First-principles data

Crystal, Symmetry, Case, experiment, Method, Volume [Å³/atom]
copper zinc tin sulfide Cu2ZnSnS4, "I-4, No. 82", +2% uniaxial strain along [001], "unstrained Cu2ZnSnS4 (I-4): volume 20.02 Å³/atom (293 K, diffraction)", HSE12s, 20.4
BaNiSn2, R-3m, -, -, r2SCAN+SOC, 27.1
titanium aluminum nitride Ti6Al2N, "P-3m1, No. 164", -, -, PET-OMat-S (machine-learned potential), 15.2
Ba3LaN4, I4/mmm, -, -, r2SCAN, 21.4
Cd3BeS3Te, "P3m1, No. 156", -, -, PET-OMAD-S (machine-learned potential), 24.1
Ti6SnTe2, P-62m, -, -, SCAN, 18.7
titanium aluminum carbide Ti3AlC, "Pm-3m, No. 221", -, -, PET-OMat-S (machine-learned potential), 14.6
intermetallic Li2PdGa, "F-43m, No. 216", -, -, PET-OMAD-S (machine-learned potential), 13.6
cobalt silicide CoSi2, "Cmce, No. 64", -, CoSi2 (Fm-3m): volume 12.87 Å³/atom (diffraction), PET-OMat-S (machine-learned potential), 12.5
intermetallic Nb2V3Al, "R-3m, No. 166", +2.4% biaxial strain in the (11-20) plane, -, HSE12s, 15.2
Hf3NbCN3, "Pmmm, No. 47", -, -, HSEsol, 11.3
intermetallic Ba10CaLa, "I4/mmm, No. 139", -, -, PET-MAD-S 1.6 (machine-learned potential), 57.8